| formula | space group | system | theory | result | experiment |
|---|---|---|---|---|---|
| Hf2TaC2N | P63/mmc | - | r²SCAN | compression modulus 284 GPa | - |
| CsK6NaGe6Si2 | Pa-3 | - | HSEsol | calculated E_gap 2.16 eV | - |
| TcMn2Os intermetallic | P4/mmm | (112) facet | r²SCAN | E_surf 2.70 J/m^2 | - |
| zinc molybdenum oxide (Zn3MoO6) | P1 | - | r²SCAN | calculated E_gap 1.64 eV | - |
| copper aluminum arsenide (Cu3AlAs2) | P3m1 | - | r2SCAN+rVV10 | volume per atom 16.7 Å^3/atom | - |
| copper iron scandium oxide (CuFeSc2O6) | Pbam | - | r2SCAN+U | ΔEf -2.51 eV atom⁻¹ | - |
| Al2SiO5 | C2/c | - | an optimally tuned hybrid | calculated E_gap 9.72 eV | Al2SiO5 (Pnma): band gap 9.1 eV (single crystal, XPS valence edge plus core-level electron energy loss onset) |
| GaSn3Sb | C2/m | (11-1) surface | r2SCAN+rVV10 | E_surf 0.71 J/m^2 | - |